DFT results

Sr₃Os₂Tc₂O₁₂ (R32, No. 155)
functional: r2SCAN+rVV10
net magnetic moment: 0.00 μB/atom

Rb₂SiS₃ (C2/m, No. 12)
functional: G0W0 with the Bethe-Salpeter equation (from r2SCAN)
calculated optical gap by G0W0 and the Bethe-Salpeter equation: 3.98 eV
energy of the lowest direct exciton by G0W0 and the Bethe-Salpeter equation: 4.07 eV
calculated binding energy of the exciton that the optical gap counts: 1.16 eV

Sc₅Be₆Si₆ (P-31m, No. 162)
functional: PBE
density: 2.91 g/cm³
energy above competing phases: 119 meV/atom
cohesive energy: 4.55 eV/atom
states at Fermi level: 0.45 per eV per atom

trifluorochlorosilane (Cmc2₁, No. 36)
functional: HSE06
calculated band gap: 8.02 eV

cesium tetrafluoroaluminate (I4₁/a, No. 88)
functional: r2SCAN
volume: 19.8 Å³/atom
experiment: CsAlF4 (P-62m): volume = 16.12 Å³/atom (diffraction)

Zn₃NiS₄ (Pm-3m, No. 221)
functional: r2SCAN
volume: 15.7 Å³/atom

CsBiTa₂O₇ (Amm2, No. 38)
functional: r2SCAN
calculated band gap: 3.50 eV

DyCuS2 (Pnma)
functional: r2SCANh
formation energy: -1.66 eV/atom